monoclinic RbH2PO4 (P21/c): theory against experiment

Volume: lab: 13.69 Å³/atom (diffraction) | calculated: r2SCAN meta-GGA 13.31 Å³/atom; DFT (PBE) 14.18 Å³/atom; MACE-MPA-0 (machine-learned potential) 14.2 Å³/atom